TiSn2O6 [P-31m]
functional: r2SCAN+rVV10
atomic volume: 11.2 A^3/atom

Ag₃Ba₄LiP₄ [Imm2, orthorhombic]
functional: DFT-r2SCAN
remark: doubtful
effective mass of electrons: 0.46 m₀

NbNiGe [I4/mmm]
functional: SOGGA
atomic volume: 13.9 A^3/atom

Br₈CaSr₃ [I4/mmm, tetragonal]
functional: DFT-PBEsol
atomic volume: 31.6 A^3/atom

Sr7CaAs4 [R3m]
functional: PET-MAD-S 1.6 (machine-learned potential)
lowest Γ-point phonon frequency excluding acoustic modes (imaginary reported as negative): 58.15 cm-1

chlorine [Cmce, orthorhombic]
functional: r2SCAN+D3(BJ)
computed lowest direct band-gap energy E_dir: 2.607 eV

Ta4GeSn3 [P-43m]
functional: AM05
remark: doubtful: it includes the strain energy of another functional's geometry
formation enthalpy: 1.55 eV atom⁻¹

Ca₂Se₃Sn [P3̄m1, trigonal]
functional: OFR2
atomic volume: 26.0 A^3/atom

Sn5S2Se3 [I4/mmm], on the lattice of Pb5S2Se3
functional: vdW-DF2
computed energy band gap: 0.24 eV

FLaO₃Te [P1̄, triclinic]
functional: DFT-r2SCAN
remark: without LO-TO splitting
maximum zone-center phonon frequency (no LO-TO splitting): 787 cm-1

C₄GeSi₃Sn₂ [P3m1, trigonal], +1% uniaxial deformation along [112̄0]
functional: DFT-r2SCAN
remark: without LO-TO splitting
maximum zone-center phonon frequency (no LO-TO splitting): 816 cm-1

InAl2P3 [P3m1]
functional: DFT-r2SCAN
remark: without LO-TO splitting
maximum zone-center phonon frequency (no LO-TO splitting): 445 cm-1

CoSiTa [F4̄3m, cubic]
functional: AM05
remark: without LO-TO splitting
maximum zone-center phonon frequency (no LO-TO splitting): 345 cm-1

AlGeNi [F4̄3m, cubic], +1.6% uniaxial deformation along [110]
functional: DFT-HSE06
remark: without LO-TO splitting
maximum zone-center phonon frequency (no LO-TO splitting): 294 cm-1

AlCl₇Se [P1, triclinic], at 4 GPa
functional: rVV10
atomic volume: 22.6 A^3/atom
experimental value: AlCl7Se (P1) at ambient pressure: volume = 28.02 Å³/atom (diffraction)

Ni₂RuW [I4̄m2, tetragonal]
functional: DFT-HSE06
bulk modulus: 297 GPa

PtRhRu₄ [P6̄m2, hexagonal]
functional: DFT-PBEsol
room-temperature resistivity: 11.4 uOhm cm

zinc blende gallium nitride, under uniaxial strain of +2.25% in the [111] direction, other dimensions fixed
functional: r2SCAN+D3(BJ)
computed lowest direct band-gap energy E_dir: 2.074 eV
experimental value: unstrained GaN (zincblende, F-43m): band gap = 3.3 eV (direct)

MgHg2ZnSe4 [R3m]
functional: HISS
bulk modulus: 57 GPa

magnesium orthosilicate [P3̄m1, trigonal]
functional: r2SCANh
computed energy band gap: 6.51 eV
experimental value: Mg2SiO4 (forsterite, olivine, Pnma): band gap = 8.8 eV (approximate)

PtTa [P4/nmm, tetragonal]
functional: DFT-HSE06
near-Fermi-level density of states (DOS, window half-width ≈ 0.2 eV): 0.322 states/eV per atom
avg. Fermi velocity v_F: 7.435 10⁵ m/s

B₄TiV [Immm, orthorhombic]
functional: DFT (LDA)
remark: doubtful: it includes the strain energy of another functional's geometry
formation enthalpy: -0.96 eV atom⁻¹

MgS₃TeZn₃ [Pmn2₁, orthorhombic]
functional: MACE-MPA-0 (machine-learned potential)
remark: without LO-TO splitting
maximum zone-center phonon frequency (no LO-TO splitting): 305 cm-1

Ag₂PbS₃ [Cmc2₁, orthorhombic], keeping the Ag₂GeS₃ lattice
functional: SevenNet-0 (machine-learned potential)
remark: doubtful: this method may have relaxed the cell to another structure than the given one
lowest Γ-point phonon frequency excluding acoustic modes (imaginary reported as negative): 16.23 cm-1

Cd₂SSe₂Sn₂Te [Pmm2, orthorhombic]
functional: DFT-r2SCAN
formation enthalpy: -0.46 eV atom⁻¹

N₂NbTa₃ [P3m1, trigonal]
functional: DFT-r2SCAN
near-Fermi-level density of states (DOS, window half-width ≈ 0.2 eV): 0.422 states/eV per atom
intraband plasma frequency ω_p (isotropic average): 6.074 eV
in-plane Drude plasma frequency: 5.570 eV
Drude plasma frequency for light polarized along c: 6.973 eV
direction-averaged ρλ: 10.14 10⁻¹⁶ Ω m²
basal-plane ρλ: 11.67 10⁻¹⁶ Ω m²

NbW [Fd3̄m, cubic], -3% uniaxial deformation along [001]
functional: DFT (LDA)
near-Fermi-level density of states (DOS, window half-width ≈ 0.2 eV): 0.588 states/eV per atom
avg. Fermi velocity v_F: 8.011 10⁵ m/s
E_strain: 16.46 meV per atom
uniaxial normal stress (compression negative): -10.95 GPa

Ca₃Se₄Sn [P4/mmm, tetragonal], at 0.5 GPa
functional: CHGNet 0.3.0 (machine-learned potential)
atomic volume: 26.6 A^3/atom

Mg2Hg3S4Te [R3m]
functional: BLYP+D3
atomic volume: 27.0 A^3/atom

La2AgAu3Si4 [C222]
functional: DFT-PBEsol
atomic volume: 19.0 A^3/atom

CO2 [P42/mnm]
functional: TPSSh
computed lowest direct band-gap energy E_dir: 8.402 eV

AlN₄Sc₂Y [P3m1, trigonal]
functional: SevenNet-l3i5 (machine-learned potential)
bulk modulus: 120 GPa